First-principles data

β-strontium disilicide, -1.2% [001] uniaxial strain; PBEsol; mean atomic volume 22.0 Å³ per atom [experiment: unstrained SrSi2 (I41/amd): volume 22.63 Å³/atom (diffraction)]
PtPdNi2Si4 (Pm); LDA; cell length a 5.284 Å; b 3.423 Å; unit-cell edge length c 5.779 Å; density ρ 8.439 g/cm3; average distance from each atom to its closest neighbor 2.309 Å; conventional-cell β 90.40 degrees
In2AlGaO6 (R3), +2.25% shear strain between [1-100] and [0001]; PBEsol; calculated E_gap 2.11 eV
cadmium fluoride (P42/mnm, no. 136), +2.4% biaxial (001) strain at constant perpendicular cell length; PBE0@PBE; calculated E_gap 5.70 eV [experiment: unstrained CdF2 (Fm-3m): optical gap 8.0 eV (reflection spectroscopy)]
TaNb3Co12 (Pmm2, no. 25), -3.6% [010] uniaxial strain; r²SCAN; calculated E_gap 0.00 eV
Ti2CrN3 (P-3m1, no. 164); PET-OMat-S (machine-learned potential); G_Hill 131.9 GPa; VRH Young's modulus 333.9 GPa; C11 433.1 GPa; C12 149.7 GPa; C13 155.8 GPa; C33 355.7 GPa
AgZn2GaO4 (P2/m, no. 10), pressure: 6 GPa; PBEsol; calculated smallest direct gap 0.977 eV
ReSSe (P-6m2), on the lattice of WSSe; r²SCAN+rVV10; density of states N(E) averaged over approximately EF ± 0.2 eV 0.680 states/eV per atom; spin polarisation near the Fermi level 31.16 %; largest atomic spin magnetic moment 0.740 Bohr magnetons
In2GaSbAs2 (Cm, no. 8); PET-OMat-S (machine-learned potential); G_Hill 25.44 GPa; VRH Young's modulus 64.53 GPa; Poisson's ratio (Voigt–Reuss–Hill average) 0.268; estimated Vickers hardness (empirical correlation) 3.841 GPa; longitudinal sound speed in the polycrystalline material 3.886 km s⁻¹; polycrystalline transverse sound velocity 2.186 km s⁻¹
Y3V8MnGe10 (Cm, no. 8); PBE; net magnetic moment μ 0.09 μB per atom
In3GaH12 (R-3m); PBEsol+D3; effective mass of electrons 0.27 m₀
TiWCP (R3m, no. 160), under biaxial strain of +1.2% in the (10-10) plane; PET-MAD-S 1.6 (machine-learned potential); mean atomic volume 12.9 Å³ per atom
Ti4N4SO (Cm), +3.38% shear strain between [001] and [010]; PBEsol (remark: doubtful); hole eff. mass (directional harmonic avg.) 3.266 m₀
Ruddlesden-Popper strontium orthostannate (I4/mmm, no. 139), under biaxial strain of +1.6% in the (110) plane; PBEsol (remark: doubtful); hole eff. mass (directional harmonic avg.) 1.362 m₀
ZrTi4N5 (R-3m), -0.8% biaxial strain in the (0001) plane; LDA; mean atomic volume 9.5 Å³ per atom
Ga3AlN3As (P3m1, no. 156); PBE (remark: doubtful: it includes the strain energy of another functional's geometry); E_form -0.47 eV atom⁻¹
barium antimonate (P-31m, no. 162), +2.4% biaxial (0001) strain at constant perpendicular cell length; CHGNet 0.3.0 (machine-learned potential) (remark: without LO-TO splitting); highest optical phonon frequency at Γ 586 1/cm
TaNbMoP3 (P-6, no. 174); PET-OMAD-S (machine-learned potential); lowest Γ-point phonon frequency excluding acoustic modes (imaginary reported as negative) 156.1 1/cm
rock-salt chromium nitride (Fm-3m, no. 225); CHGNet 0.3.0 (machine-learned potential) (remark: not the ground state); mean atomic volume 9.0 Å³ per atom [experiment: volume 8.92 Å³/atom (diffraction)]
fcc iridium; PBE; mean atomic volume 14.5 Å³ per atom [experiment: volume 14.15 Å³/atom (diffraction)]
tetragonal BaTiO3 (P4mm), -1% uniaxial strain along [100]; r²SCAN; mean atomic volume 12.9 Å³ per atom [experiment: unstrained BaTiO3 (P4mm): volume 12.86 Å³/atom (diffraction)]
wurtzite CdSe (P63mc); PBEsol; mean atomic volume 28.2 Å³ per atom [experiment: volume 28.05 Å³/atom (diffraction)]
Al3P2As (P3m1, no. 156); MACE-MPA-0 (machine-learned potential); C44 36.33 GPa
SrCaHf2O6 (Fm-3m, no. 225); PBEsol; mean atomic volume 13.7 Å³ per atom
orthorhombic tridymite (silica) (C2221, no. 20), -0.75% [100] uniaxial strain; PBE; longest Si–neighbour distance in the first coordination sphere 1.637 Å; mean lateral strain ε_lat -0.134 %
KLaSn2O6 (Pmm2); PBE; average high-frequency dielectric constant 4.732; polarization-averaged long-wavelength refractive index 2.175; lowest Γ-point phonon frequency excluding acoustic modes (imaginary reported as negative) 14.59 1/cm
cadmium thiogallate (Fd-3m, no. 227); optB88-vdW; lowest Γ-point phonon frequency excluding acoustic modes (imaginary reported as negative) 92.74 1/cm
MnFeCo3Pt3 (P4mm, no. 99); AM05; calculated E_gap 0.00 eV
YSc3GaN5 (R3m, no. 160); PBE; effective mass of electrons 0.30 m₀
GeSc4Te7 (P-3m1, no. 164), under biaxial strain of -0.8% in the (0001) plane; PBE; hole eff. mass (directional harmonic avg.) 0.356 m₀
molybdenum ditelluride, 2D slab; CHGNet 0.3.0 (machine-learned potential); lowest Γ-point phonon frequency excluding acoustic modes (imaginary reported as negative) 92.12 1/cm
BaSrAl8 (Cmmm); PBEsol; lowest Γ-point phonon frequency excluding acoustic modes (imaginary reported as negative) 52.51 1/cm